NaBHfO4 (I-4) / HISS / calculated minimum vertical band gap: 6.789 eV / mh* (harmonic average over directions): 3.012 m_e / shear modulus (VRH average): 32.70 GPa / polycrystalline Young's modulus (Hill): 82.78 GPa / C11: 114.6 GPa / C12: 31.51 GPa
intermetallic TiRh3 (Pm-3m), +3% strain along [111], no Poisson relaxation / PET-MAD-S 1.6 (machine-learned potential) / softest optical mode frequency at q = 0 (negative if unstable): 144.0 cm-1
Mn2CdHgS3Se (Pm), on the lattice of Zn2CdHgS3Se / PBEsol / softest optical mode frequency at q = 0 (negative if unstable): 17.89 cm-1
copper mercury scandium selenide CuHg2ScSe4 (I-4), at the lattice parameters of CuHg2AlSe4 / ωB97X / calculated minimum vertical band gap: 6.032 eV
intermetallic LaRu2Al2 (I4/mmm) / r²SCAN / volume: 19.1 A^3/atom
magnesium mercury sulfide MgHg3S4 (C2/m) / LC-ωPBE / volume: 21.2 A^3/atom
post-perovskite MgGeO3 (Cmcm), +2% biaxial strain in the (010) plane / rMS-RPBEl / volume: 9.7 A^3/atom; vs experimental value: unstrained MgGeO3 (C2/c): volume = 10.88 Å³/atom (293 K, diffraction)
SnGeSSe (Pmmn) / BEEF-vdW (remark: doubtful: it relaxed to a cell whose proportions differ from the given one's by over 8%) / calculated minimum vertical band gap: 0.493 eV
Sc4Se3S (Pm-3m) / HSE06 (remark: doubtful: the k-mesh, or the interpolation on it, may be too coarse) / DOS near EF (about ±0.2 eV): 0.598 states/eV per atom
In2Ga2AlAs2P3 (Cm) / PBEsol / formation enthalpy: -0.32 eV per atom
indium aluminum gallium nitride In3Al2GaN6 (C2/m) / HSE06 / calculated minimum vertical band gap: 2.593 eV / mh* (harmonic average over directions): 0.550 m_e
rubidium lithium hafnium fluoride RbLiHfF6 (P312) / G0W0+BSE / electron–hole binding energy of the lowest direct excitonic state: 3.460 eV / optical gap (lowest bright exciton): 7.879 eV / index of refraction at 589 nm (excitons included): 1.441